Computed values

Task: estimate the LDA (VWN) result for ZrSiC2 (R3m) (+3.6% biaxial strain in the (0001) plane, other dimensions held).
Answer: theoretical minimum vertical band gap 1.075 eV

Task: estimate the PBE result for YIn4N5 (I4/m).
Answer: theoretical minimum vertical band gap 0.629 eV

Task: estimate the HSE06@PBE result for SnZnGe2N4 (Cm).
Answer: theoretical minimum vertical band gap 1.124 eV

Q: What does HSE06@PBE give for aragonite CaCO3 (Pnma)?
A: The theoretical minimum vertical band gap is 6.290 eV.

Task: estimate the HSE06@PBE result for SrAl2ZrO6 (Imm2) (-0.8% biaxial strain in the (001) plane).
Answer: theoretical minimum vertical band gap 5.450 eV

Q: What does HSE06@PBE give for a two-dimensional crystal of WMoS4 (+2% biaxial strain in its plane)?
A: The theoretical minimum vertical band gap is 2.022 eV.

Task: estimate the PBE result for alpha-GaPO4.
Answer: theoretical minimum vertical band gap 5.001 eV
Experiment gives it a band gap of 7.1 eV.

Task: estimate the WC result for NaBiTi2O6 (R3) (+1.6% uniaxial strain along [0001]).
Answer: theoretical minimum vertical band gap 2.846 eV
In experiments on unstrained Bi0.5Na0.5TiO3 (rhombohedral perovskite, R3c), the band gap is 3.07 eV (powder, UV-vis absorption).